First-principles data

CuNi2Ru (#187) by DFT (r2SCAN) (remark: doubtful: it includes the strain energy of another functional's geometry) => formation energy from the elements 0.1 eV atom⁻¹
CoMn2Ge (#216), Pd at the Co position (Pd(Co)), 1-in-8 replacement by MACE-MPA-0 (machine-learned potential) => energy of substitution 0.4 eV
chalcopyrite SnCdP2, Re at the Cd position (Re(Cd)), 1-in-10 replacement by LAK (remark: doubtful: it includes the strain energy of another functional's geometry) => energy of substitution 2.1 eV
Pd2Co3Fe5 (101) (#123), 10.8 Å thick film by DFT-PBEsol => work function 4.3 eV
CoMoVTi (110) (#99), 6.4 Å thick film by hybrid DFT (HSE06) => work function 4.5 eV
Ni4PdFe (100) (#12), 15.1 Å thick film by PET-OMat-S (machine-learned potential) => surface energy σ 2.2 J/m2
Hf2VPd9 (P4/mmm) by DFT-PBEsol => lattice parameter along the a axis 3.924 Å, c-axis length 11.74 Å
Pb4Si4Ge5C3 (#44) by vdW-DF2 (remark: doubtful: it relaxed to a cell whose proportions differ from the given one's by over 8%) => formation energy from the elements 0.5 eV atom⁻¹
Al2PdFe (110) (#123), 8.3 Å thick film by SevenNet-l3i5 (machine-learned potential) => surface energy σ 1.7 J/m2
GaInAsSb (#156) by GW (G0W0 from HSE06) => calculated E_gap 0.5 eV
NbTaSc2Ge2 (001) (#115), 22.1 Å thick film by hybrid DFT (HSE06) => work function 2.5 eV
Ag3Au (#139), In at the Au position (In(Au)), 1-in-8 replacement by DFT (r2SCAN) => lattice parameter along the a axis 4.117 Å, c-axis length 8.245 Å, average bond length at the dopant site (12 nearest neighbors) 2.934 Å, volume change per atom 0.763 %
ZnPt2Sc (#119), neutral Sc-on-Pt antisite defect (Sc(Pt)) (site 2 of 2), 36-atom simulation cell by DFT (LDA) => density of states within about 0.4 eV of the Fermi energy 0.363 states/eV per atom
Pt3TeS4Se (#146), free-standing 2D crystal, 1L nanosheet by r2SCAN+rVV10 => formation energy from the elements -0.4 eV atom⁻¹
SnVO4 (#65) by DFT-PBEsol => K0 221 GPa
Ni5Co3 (#65), Au at the Ni position (Au(Ni)) (site 3 of 3), 1-in-20 replacement by MACE-MPA-0 (machine-learned potential) => energy of substitution 0.9 eV
LaSF (#129), Se at the S position (Se(S)), 1-in-8 replacement by hybrid DFT (HSE06) => calculated maximum bandgap in the neighbourhood of the Fermi energy 2.295 eV, calculated gap between the highest occupied and lowest unoccupied levels 2.295 eV; vs experimental value: undoped LaSF (P4/nmm): optical gap 2.8 eV (at an unstated temperature)
Ni3Ta2 (#129) by DFT-PBEsol => average volume per atom 13 Å³ per atom
ScYRb2S4, (11-20)-oriented film, ~8 Å thick, outermost Rb replaced by Na by DFT (r2SCAN) => valence band maximum below the vacuum level 4.6 eV
Cd3Hg3S5Se (P1), In substituting for Hg (site 1 of 3), 1 in 9 by DFT (LDA) (remark: doubtful: it includes the strain energy of another functional's geometry) => energy of substitution -0.5 eV
bcc Au, Nb substitutional (Nb(Au)), 1-in-32 replacement by PET-MAD-S 1.6 (machine-learned potential) => energy of substitution 0.2 eV
Y2Sc3AlN6 (Pm), C substituting for N (site 1 of 6), 1 in 12 by DFT (r2SCAN) => lattice parameter along the a axis 5.638 Å, unit cell dimension b 3.250 Å, c-axis length 7.923 Å, average bond length at the dopant site (6 nearest neighbors) 2.270 Å, volume change per atom 1.065 %
ZnCaGe (#194), neutral Zn-on-Ge antisite defect (Zn(Ge)), 24-atom simulation cell by DFT-PBEsol => density of states within about 0.4 eV of the Fermi energy 0.294 states/eV per atom
SbAuF6 (#2), O at the F position (O(F)) (site 2 of 3), 1-in-24 replacement by hybrid DFT (HSE06) (remark: doubtful: it includes the strain energy of another functional's geometry) => energy of substitution 2.7 eV
Pt4SrBa8 (#2), neutral interstitial C (C(i)), 26-atom cell, chemical potentials of the pure elements by DFT-PBEsol => energy of formation 2.2 eV
MoN (P63/mmc), Sr substituting for Mo (site 1 of 2), 1 in 16 by AM05 (remark: doubtful: it includes the strain energy of another functional's geometry) => energy of substitution 2.2 eV
Cu3Ag (#123), neutral vacant Cu site (Va(Cu)) (next to 12 Cu), 32-atom simulation cell by r2SCAN+SOC => density of states within about 0.4 eV of the Fermi energy 0.282 states/eV per atom
Al4ZnAs4Se (11-20) (#160), 4.0 Å thick film by sX-LDA => valence band maximum below the vacuum level 6.1 eV
alpha-WP2 by hybrid DFT (HSE06) => density of states within about 0.4 eV of the Fermi energy 0.205 states/eV per atom
Zn8S3Se2Te3 (#6), Sb at the Se position (Sb(Se)) (site 2 of 2), 1-in-4 replacement by AM05 (remark: doubtful) => net μ_spin per cell 0.334 μ_B, maximum local spin moment 0.076 μ_B
BaCo2Ga9 (P6/mmm), neutral Ga vacancy (10-fold site), 24-atom cell by SG4 => density of states within about 0.4 eV of the Fermi energy 0.361 states/eV per atom
Mg3Si2, (100) film, about 8 Å thick, with In for the outermost Mg by TM => work function 3.9 eV